{"formula": "C10H6Cl2N2S2", "sg": "P-1", "xc": "rVV10", "remark": "without LO-TO splitting", "highest zone-center phonon frequency [cm-1]": 3126}
{"formula": "HfZrTi2Se2Te6", "sg": "Pm", "xc": "HSE06 hybrid DFT", "calculated band gap [eV]": 0.00}
{"formula": "Pu1 Tl3", "sg": "Pm-3m", "xc": "HSE06 hybrid DFT", "density of states within about 0.4 eV of the Fermi level [states/eV per atom]": 1.014, "largest spin moment on one atom [μB]": 5.408}
{"formula": "Cu1 Ga1 Mg2 Se4", "sg": "I-4", "case": "at 6 GPa", "xc": "PET-OMAD-S (machine-learned potential)", "volume [Å³/atom]": 21.7}
{"formula": "MnCrP2", "sg": "P63/mmc", "case": "on the lattice of MnWP2", "xc": "DFT (PBEsol)", "mean distance to the nearest neighbour [Å]": 2.369, "mean distance from the Cr site to its 6 nearest neighbours [Å]": 2.369}
{"formula": "SrCr2NiF8", "sg": "Cmmm", "xc": "r2SCAN meta-GGA", "net magnetic moment [μB/atom]": 0.75}
{"formula": "C2 In2 Ti3 Zr1", "sg": "P-3m1", "xc": "PET-OMAD-S (machine-learned potential)", "formation energy [eV/atom]": -0.74}
{"formula": "Bi2Sb4SeTe8", "sg": "P3m1", "case": "+4.5% shear strain between [1-100] and [11-20]", "xc": "PBE0", "calculated band gap [eV]": 0.91}
{"formula": "Mg2ZrPbO6", "sg": "R3", "xc": "RS-DDH", "calculated band gap [eV]": 4.36}
{"formula": "L10 titanium aluminide", "xc": "PET-OMat-S (machine-learned potential)", "lowest optical phonon at the zone centre (negative if imaginary) [cm⁻¹]": 266.4}
{"formula": "S2 Se2 Sn1 Zr1", "sg": "P3m1", "case": "+2.4% biaxial strain in the (0001) plane", "xc": "rev-vdW-DF2", "hole mass (harmonic mean over directions) [m_e]": 0.569, "energy relative to the unstrained cell [meV/atom]": 11.10, "mean in-plane stress, positive in tension [GPa]": 2.999}
{"formula": "cubic cesium lead bromide", "sg": "Pm-3m", "xc": "DFT (PBEsol)", "volume [Å³/atom]": 40.7, "measured": "volume = 40.45 Å³/atom (diffraction)"}